Cu3BrI2 (Cm), Cm site ordering by DFT (PBE) => average volume per atom 26.6 Å3/atom
bcc Fe (Im-3m) by EAM (force field) => average volume per atom 11.6 Å3/atom; vs measured: volume 11.64 Å³/atom (10 K, diffraction)
Pb2ZrTiO6 (Pmm2), (001) in-plane biaxial strain of -1.6% by DFT (PBEsol) => average volume per atom 13.6 Å3/atom
Nb3TiO8 (C2/m), (001) in-plane biaxial strain of -3% by DFT (PBE) => average volume per atom 11.4 Å3/atom
Al6S7 (P21/m) by DFT (PBEsol) => average volume per atom 17.8 Å3/atom
breithauptite (NiSb) by MACE-MPA-0 (machine-learned potential) => average volume per atom 17.7 Å3/atom; vs measured: volume 17.22 Å³/atom (diffraction)
V2O5 (Pmmn), +1% uniaxial strain along [100] by DFT-LDA => average volume per atom 11.6 Å3/atom; vs measured: unstrained V2O5 (Pmmn): volume 12.65 Å³/atom (diffraction)
trigonal Te by r2SCAN meta-GGA => average volume per atom 36.2 Å3/atom; vs measured: volume 33.99 Å³/atom (diffraction)
Na2CuCl3 (P-3m1) by DFT (PBEsol) => average volume per atom 19.5 Å3/atom
Sb3O7F (Cmmm) by PET-OMat-S (machine-learned potential) => average volume per atom 12.4 Å3/atom
MgZr (R-3m) by PET-OMat-S (machine-learned potential) => average volume per atom 22.6 Å3/atom
NbN (P63mc) by DFT (PBEsol) => average volume per atom 12.8 Å3/atom; vs measured: NbN (Fm-3m): volume 10.57 Å³/atom (diffraction)
Fe6PtAu (P4/mmm) by DFT (PBEsol) => average volume per atom 12.6 Å3/atom
Li4CoF7 (F-43m) by DFT (PBE) => average volume per atom 12.2 Å3/atom
Ti3Al5 (Pmmm) by DFT (PBE) => average volume per atom 16.0 Å3/atom
Al4C2Ge (R3m) by DFT (PBE) => average volume per atom 14.6 Å3/atom
In2GaAlN4 (Pc), (001) in-plane biaxial strain of -1.6% by PET-OMat-S+D3(BJ) (machine-learned potential) => average volume per atom 12.8 Å3/atom
FeCoPdNi (Pmmm) by DFT (PBE) => average volume per atom 12.4 Å3/atom
Sc6AlInN8 (P2/m), +0.5% uniaxial strain along [010] by PET-OMAD-S (machine-learned potential) => average volume per atom 11.0 Å3/atom
FeCoPtNi (Pmmm), +0.75% uniaxial strain along [010] by DFT (PBEsol) => average volume per atom 12.0 Å3/atom
LaScBr4Cl2 (Pm), uniaxial [001] strain of -0.75% by DFT (PBEsol) => average volume per atom 28.9 Å3/atom
W2MoSe9 (Cmmm) by DFT (PBEsol) => average volume per atom 31.8 Å3/atom
MnFe2Co4Ni5 (Pmmm), at 4 GPa by MACE-MPA-0 (machine-learned potential) => average volume per atom 11.0 Å3/atom
InGaAlAs3 (P3m1) by DFT-LDA => average volume per atom 24.0 Å3/atom
In3AlN4 (Cm) by DFT (PBEsol) => average volume per atom 14.1 Å3/atom
TiWO5 (I4mm), pressure: 20 GPa by DFT (PBEsol) => average volume per atom 14.2 Å3/atom
high-temperature clinoenstatite (MgSiO3) (C2/c), -3% biaxial strain in the (001) plane by r2SCAN meta-GGA => average volume per atom 10.3 Å3/atom; vs measured: unstrained MgSiO3 (Pbca): volume 10.42 Å³/atom (diffraction)
WCrB8 (C2/m) by DFT (PBE) => average volume per atom 8.0 Å3/atom
Ba2TiSnO6 (Amm2) by DFT (PBE) => average volume per atom 14.2 Å3/atom
NaBa2Mn3O6 (Fmmm) by PBE+U => average volume per atom 15.3 Å3/atom
LiAuPbN2 (P-4m2) by r2SCAN meta-GGA => average volume per atom 15.1 Å3/atom
Pb2HgSe3 (P-3m1) by PW91 => average volume per atom 27.9 Å3/atom